Heusler Ni₂NbGa
functional: LAK
volume: 14 Å³/atom

spinel CoCr₂O₄
functional: PBE+U
volume: 11 Å³/atom
measured: volume = 10.34 Å³/atom (diffraction)

perovskite KNiF₃
functional: DFT-r2SCAN
volume: 13 Å³/atom

spinel Er₂CdS₄
functional: RPBE
volume: 26 Å³/atom
measured: volume = 24.42 Å³/atom (diffraction)

tolbachite (CuCl₂) [C2/m, no. 12]
functional: DFT-PBE
volume: 28 Å³/atom
measured: volume = 21.92 Å³/atom (diffraction)

monoclinic SrCrO₄ [P2₁/c, no. 14]
functional: revPBE
volume: 16 Å³/atom
measured: volume = 14.26 Å³/atom (diffraction)

langasite-type Sr₃Ga₃TaSi₂O₁₄
functional: DFT (LDA)
volume: 13 Å³/atom
measured: volume = 13.15 Å³/atom (diffraction)

orthorhombic ZrSnS₃ [Pnma, no. 62]
functional: revPBE
remark: it relaxed far from the starting structure
volume: 37 Å³/atom
measured: volume = 23.63 Å³/atom (295 K, diffraction)

palladosilicide (Pd₂Si)
functional: PBE+D3
volume: 14 Å³/atom
measured: volume = 13.94 Å³/atom (diffraction)

La5Si3 [I4/mcm]
functional: revTPSS
volume: 27 Å³/atom
measured: volume = 28.05 Å³/atom (diffraction)

filled skutterudite CeRu₄P₁₂
functional: PBE0
volume: 15 Å³/atom

monoclinic KBaB₅O₉ [P2₁/c, no. 14]
functional: r2SCAN+rVV10
volume: 12 Å³/atom
measured: volume = 12.29 Å³/atom (296 K, diffraction)